We ran PBEsol on monoclinic AlIn7P7As (space group Pm) ((001) plane strained biaxially by +1.5%) and found that its electron effective mass is 0.05 electron masses.
We ran r2SCAN on TiPtPd2Ge2 (space group P2/m) and found that its density of states within about 0.4 eV of the Fermi level is 0.626 states/eV per atom.
When tetragonal TiZrBa2O6 (space group P4/mmm) (at p = 16 GPa) is calculated with GW (G0W0@PBEsol), the calculated smallest direct gap is 4.054 eV.
When tetragonal VTaN2 (space group P4/mmm) (at p = 2.5 GPa) is calculated with PBEsol, the lattice constant a is 3.004 Å, the lattice constant c is 4.236 Å, the density is 11.29 g/cm³ and the mean distance to the nearest neighbour is 2.118 Å.
When orthorhombic ordered Zr0.5Ti0.5O2 (space group Pmn2_1) is calculated with HSEsol, the calculated smallest direct gap is 3.630 eV. Experiment gives Zr0.5Ti0.5O2 (alloy, Pbcn) a band gap of 3.65 eV (diffuse reflectance at room temperature).
When NaBa4Bi3O (space group I4/mcm) (+2% uniaxial strain along [001]) is calculated with PBEsol, the lattice constant a is 8.656 Å, the lattice constant c is 17.29 Å, the density is 6.231 g/cm³, the mean distance to the nearest neighbour is 2.888 Å, the shortest distance from Ba to its first shell of neighbours is 2.553 Å and the longest distance from Ba to its first shell of neighbours is 2.553 Å.
We ran LDA on SrCaHf2O6 (space group Imm2) and found that its density is 7.578 g/cm³, its mean distance to the nearest neighbour is 2.113 Å, its lattice constant a is 5.677 Å, its lattice constant b is 7.925 Å, its lattice constant c is 5.656 Å and its mean distance from the Hf site to its 6 nearest neighbours is 2.054 Å.
We ran PET-OMat-S (machine-learned potential) on trigonal AuAg2Br3 (space group P-3m1) and found that its formation energy is -0.25 eV per atom.
When 8H-SiC (uniaxial strain ε = -3% along [0001]) is calculated with PET-OMAD-S (machine-learned potential), the energy relative to the unstrained cell is 15.29 meV/atom and the uniaxial stress, positive in tension is -15.84 GPa.
We ran r2SCAN on monoclinic VNb2TaC2 (space group Cm) ([100] axis strained by +3.6%, remaining dimensions unchanged) and found that its density of states within about 0.2 eV of the Fermi level is 0.296 states/eV per atom, its energy relative to the unstrained cell is 17.57 meV/atom and its uniaxial stress, positive in tension is 11.73 GPa.
When triclinic Ga3In2AsN4 (space group P1) (uniaxial strain ε = +0.8% along [001]) is calculated with PBEsol (remark: doubtful: the gap is so narrow that the bands may be inverted), the hole mass (harmonic mean over directions) is 0.085 m_e.
When monoclinic ScLaSi2O7 (space group C2) (at p = 12 GPa) is calculated with PBEsol, the lattice constant a is 6.807 Å, the lattice constant b is 8.189 Å, the lattice constant c is 4.606 Å, the density is 4.601 g/cm³, the mean distance to the nearest neighbour is 1.714 Å and the shortest distance from La to its first shell of neighbours is 2.311 Å.